Simulation summary

With MS-PBEl, we obtain for CaRuNiGa2 [I-4m2] a calculated band gap E_g of 0.0 eV.

With r²SCAN0, we obtain for CaSr₂Sb₂ [P3̄m1, no. 164] a calculated band gap E_g of 1.7 eV.

With r²SCAN-L, we obtain for PdNiIn [P4/nmm, no. 129] (keeping the PdNiGe lattice) a calculated band gap E_g of 0.0 eV.

Calculations on HfZrRu₂Sb₂ [P4̄m2, no. 115] with PBEsol yield a calculated band gap E_g of 0.0 eV.

Calculations on VWO₅ [P4/n, no. 85] with PBEsol+DMFT yield a calculated band gap E_g of 1.0 eV.

With optB86b-vdW, we obtain for Hf₂SnPtS₈ [P3m1, no. 156] a calculated band gap E_g of 0.8 eV.

Calculations on LiHSe [Cc] with HSE06 yield a calculated band gap E_g of 3.9 eV.

Calculations on zinc metagermanate (ZnGeO₃) [Amm2, no. 38] with DD-r²SCANH yield a calculated band gap E_g of 5.2 eV.

Calculations on SiGe₇ [P4̄m2, no. 115] (under 4 GPa pressure) with HSE06 yield a calculated band gap E_g of 0.9 eV.

Calculations on GaAlN₂ [C2/m, no. 12] (keeping the ScAlN₂ lattice) with LDA yield a calculated band gap E_g of 2.0 eV.

With mBJ, we obtain for HP3-silicon disulfide ((001)-plane biaxial strain: +0.8%) a calculated band gap E_g of 4.2 eV.

With HSE12, we obtain for hexagonal delafossite ScCuO₂ (uniaxial [11̄00] strain of -1%) a calculated band gap E_g of 4.1 eV. In experiments on unstrained ScCuO2 (phase not stated), the optical gap is 3.3 eV.

With HSE12s, we obtain for Ca₂EuLa₃Zn₃In₃ [Imm2, no. 44] a calculated band gap E_g of 0.0 eV.

With HSE06, we obtain for CuSc₃P₂Te₂ [P4̄m2, no. 115] a calculated band gap E_g of 1.4 eV.

With TPSSh, we obtain for Pb2CdSnSe4 [R-3m] a calculated band gap E_g of 0.6 eV.

With optB86b-vdW, we obtain for Cr₃SnGe₂ [P6/mmm, no. 191] a calculated band gap E_g of 0.0 eV.

Calculations on fergusonite lanthanum niobate [C2/c, no. 15] with r²SCANh yield a calculated band gap E_g of 5.2 eV. Experiment gives LaNbO4 (C2/c) an optical gap of 4.35 eV (from a fit that allows for excitons, at an unstated temperature, by diffuse reflectance, on a powder).

With HSE06, we obtain for Ge₃Si [R3m, no. 160] a calculated band gap E_g of 1.0 eV.

With HSE06, we obtain for bismuth selenide (Bi₂Se₃) [R3̄c, no. 167] a calculated band gap E_g of 1.2 eV. Experiment gives Bi2Se3 (tetradymite, R-3m) a band gap of 0.27 eV (298 K).

With HISS, we obtain for LuCuOTe [P4/nmm, no. 129] a calculated band gap E_g of 2.3 eV.

With HSE06, we obtain for KScTe₂ [R3̄m, no. 166] a calculated band gap E_g of 1.6 eV.

Calculations on SrLa2Te2F4 [I4/mmm] with HISS yield a calculated band gap E_g of 1.6 eV.

Calculations on Ta₅Ru [Cmmm, no. 65] (uniaxial [100] strain of +1.5%) with HSE06 yield a calculated band gap E_g of 0.0 eV.

Calculations on Zn2SnS4 [I-4] (on the lattice of Zn2SnSe4) with WC yield a calculated band gap E_g of 1.2 eV.